Simulation summary

compound  symmetry  case  theory  theoretical smallest valence-to-conduction band gap at the same k-point [eV]  lab value
Li4AsH  I41/a  -2.25% uniaxial strain along [001], other dimensions held  HSE06@PBE  2.053  -
Al2Ga3InN6  Cm, No. 8  -  B3LYP+D3(BJ)  3.318  -
cubic KBH4  F-43m  +2% uniaxial strain along [110]  HSE06@PBE  7.653  -
4H-carborundum  -  initial symmetry P63mc  r2SCAN  3.779  SiC (3C, F-43m): smallest direct gap 6.0 eV (298 K)
KYS2  R-3m  -1.5% biaxial strain in the (0001) plane  WC  2.984  -
As2Te3 (diarsenic tritelluride)  -  2D slab  PBE  0.705  -
Ti2PbBaO6  Pmm2, No. 25  (100) in-plane biaxial strain of +3%  HSE06  4.082  -
Ge3Si  P3m1  -  PBE0  1.391  -
In2GeSiO7  Cm, No. 8  uniaxially strained by -2% along [100]  PBEsol  2.580  -
elemental silicon-III  -  -  PBEsol0  0.179  band gap 0.03 eV (far-infrared transmission)
GaBN2  P3m1, No. 156  (0001) in-plane biaxial strain of +1.6%  HSE06@PBE  4.497  -
vaterite calcium carbonate (Ama2 model)  -  -  PBE  4.889  -